| Crystal | Space group | System | measured | Functional | Result |
|---|---|---|---|---|---|
| cubic PbSiO₃ | Pm-3m, No. 221 | shear strain of +2.25% between the [001] and [110] directions | - | MACE-MPA-0 (machine-learned potential) | energy difference ΔE with respect to the unstrained lattice 2.836 meV per atom; σ_shear 3.779 GPa |
| trigonal CuScTe₂ | P3m1, No. 156 | - | - | SevenNet-l3i5 (machine-learned potential) | mean atomic volume 26.3 Å^3/atom |
| monoclinic Nb₂Ta₂CN₃ | Cm, No. 8 | - | - | r²SCAN | density of states within about 0.2 eV of the Fermi energy 0.299 states/eV per atom |
| zinc-blende CdS | - | - | CdS (P63mc): Young's modulus 45 GPa; CdS (hexagonal, P63mc): shear modulus 15 GPa (polycrystal, 293 K) | GGA-PBE | isotropic shear modulus μ (Hill approximation) 17.74 GPa; E_VRH 47.99 GPa; c11 67.62 GPa; c12 47.73 GPa; c44 26.12 GPa |
| β-tin Si | I4₁/amd, No. 141 | - | Si (Fd-3m): volume 20.02 Å³/atom (298 K, diffraction) | GGA-PBE | mean atomic volume 15.4 Å^3/atom |
| trigonal ordered PtS₀.₂Se₁.₂Te₀.₆ | P3m1, No. 156 | biaxial ε_∥ = -0.5%, (0001) plane | - | optB88-vdW | density of states within about 0.4 eV of the Fermi energy 0.345 states/eV per atom |
| orthorhombic HgYCsSe₃ | Cmcm, No. 63 | biaxial ε_∥ = -1%, (001) plane | - | GGA-PBEsol | effective mass of electrons 0.21 mₑ |
| Sn3TeSSe4 | Cm | on the lattice of Pt3TeSSe4 | - | GGA-PBEsol | density of states within about 0.2 eV of the Fermi energy 0.293 states/eV per atom |
| monoclinic InSc₃YN₅ | Cm, No. 8 | - | - | PET-OMAD-S+D3(BJ) (machine-learned potential) | enthalpy of formation -1.69 eV atom⁻¹ |
| tetragonal ordered NaAgSe₀.₅Te₀.₂₅S₀.₂₅ | I4mm, No. 107 | +1.6% uniaxial strain parallel to [100] | - | HSE06@PBE | calculated E_g (direct) 1.138 eV |
| trigonal Ta₂CdBa₃O₉ | P-3m1, No. 164 | - | - | HSE06 | calculated E_g (direct) 5.075 eV |
| monoclinic Ta₂YLaS₈ | Cm, No. 8 | - | - | r²SCAN+rVV10 | effective mass of electrons 0.37 mₑ |
| cubic Ag₃Ta | Pm-3m, No. 221 | +1.5% uniaxial strain parallel to [111] | - | PET-OMat-S (machine-learned potential) | energy difference ΔE with respect to the unstrained lattice 1.330 meV per atom; σ (uniaxial, tension positive) 1.485 GPa |
| tetragonal Mg₂Ni₃Pd₃N₂ | P4mm, No. 99 | - | - | r²SCAN | density of states within about 0.2 eV of the Fermi energy 0.603 states/eV per atom |
| trigonal AlBN₂ | P3m1, No. 156 | -3% uniaxial strain parallel to [11-20] | - | PBEsol+D3(BJ) | effective mass of electrons 0.49 mₑ |
| SiGe3 | P3m1 | - | - | GFN1-xTB (tight binding) | mean atomic volume 23.7 Å^3/atom |